Computed values

hcp Cu, biaxial ε∥ = -1.6%, (0001) plane
functional: PBEsol
wavenumber of the lowest-lying optical phonon at the Brillouin zone centre (negative if imaginary): 106.7 1/cm

ordered In₀.₅Al₀.₅Sb (P4̄m2), [100] axis strained uniaxially by +0.5%
functional: PBE
hole effective mass mh* harmonically averaged over directions: 0.058 m_0
strain energy per atom: 0.110 meV atom⁻¹
uniaxial stress σ (positive in tension): 0.318 GPa

SnSi₁₁ (P4̄m2), biaxial ε∥ = +3%, (001) plane
functional: HSE06
computed E_gap: 0.52 eV

FeCl₂ (Fm3̄m)
functional: PBE
remark: not the ground state; doubtful: the average over energy may be far from the value at the Fermi level itself, and can even change the other way
electronic DOS in a window of about ±0.2 eV centered on the Fermi energy: 1.767 states/eV per atom

NaAsNCl (R3m)
functional: PET-MAD-S 1.6 (machine-learned potential)
wavenumber of the lowest-lying optical phonon at the Brillouin zone centre (negative if imaginary): 98.45 1/cm

CuScAsCl (R3m)
functional: PBE+D3(BJ)
average volume per atom: 22.1 A^3/atom

HfTaV₂Si₄ (Pmmm)
functional: RPBE
remark: doubtful: it includes the strain energy of another functional's geometry
ΔHf: -0.24 eV atom⁻¹

GaN (P6₃/mmc)
functional: PBE
remark: without LO-TO splitting
highest optical phonon frequency at Γ: 571 1/cm
experiment: GaN (F-43m): highest zone-centre phonon 552 cm⁻¹

Cs₂SnBrClI₄ (I4mm), biaxial ε∥ = +3%, (001) plane
functional: PBEsol
me*: 0.29 m_0

CoSi₂ (P3̄m1)
functional: PBE
average volume per atom: 12.4 A^3/atom
experiment: CoSi2 (Fm-3m): volume 12.87 Å³/atom (diffraction)

HfNb₂C₃ (C2/m)
functional: PBE
mass density: 9.511 g cm⁻³
mean distance to the closest neighbouring atom: 2.255 Å
a-axis lattice constant: 5.549 Å
unit-cell parameter b: 9.612 Å
lattice constant c: 5.559 Å
interaxial angle β in the conventional cell: 109.4 degrees

La₂PbSnO₆ (R3̄)
functional: PBE+U
remark: without LO-TO splitting
highest optical phonon frequency at Γ: 565 1/cm

ordered TiS₁.₇₅Se₀.₂₅ (Pm)
functional: PBE
electronic DOS in a window of about ±0.4 eV centered on the Fermi energy: 0.232 states/eV per atom

FeCo₂CSn (P4/mmm), shear strain of +2.25% between the [001] and [110] directions
functional: SevenNet-0 (machine-learned potential)
strain energy per atom: 0.376 meV atom⁻¹
shear stress: 0.473 GPa

PbSi₇C₈ (P3m1)
functional: GFN1-xTB (tight binding)
remark: without LO-TO splitting
highest optical phonon frequency at Γ: 888 1/cm

ordered Sr₀.₅Ca₀.₅ZrO₃ (Pmm2)
functional: SevenNet-l3i5 (machine-learned potential)
bulk modulus B0: 117 GPa

ordered Mg₀.₅Cd₀.₅SnO₃ (Cm), [100] axis strained uniaxially by -3%
functional: PBE
average volume per atom: 13.5 A^3/atom

Mg₂HgIn₂Bi (Pm)
functional: r2SCAN
electronic DOS in a window of about ±0.4 eV centered on the Fermi energy: 0.378 states/eV per atom

alpha-CsCl (Pm3̄m), biaxial ε∥ = +1.5%, (110) plane
functional: GW (G₀W₀@PBE)
computed E_gap: 7.39 eV
experiment: unstrained CsCl (CsCl type, Pm-3m): band gap 8.3 eV (mostly low-temperature values)

2H-BaMnO₃ (P6₃/mmc), biaxial ε∥ = -1%, (101̄0) plane
functional: PBEsol
remark: not the ground state
magnetic moment: 0.60 Bohr magnetons per atom

PtAuSn₈ (C222), biaxial ε∥ = -1.2%, (010) plane
functional: PBE
strain energy per atom: 1.370 meV atom⁻¹
half-trace of the in-plane stress tensor (compression negative): -0.793 GPa

BaSrBi6 (P4/mmm), -3% uniaxial strain along [100]
functional: MS2
computed E_gap: 0.00 eV

Ba₃HfTi₂O₉ (Pmm2), biaxial ε∥ = -0.8%, (001) plane
functional: PBE
remark: doubtful
hole effective mass mh* harmonically averaged over directions: 1.341 m_0

LiI (I4/mmm)
functional: HSE06@PBE
computed minimum vertical band gap: 5.196 eV
experiment: LiI (Fm-3m): band gap 5.9 eV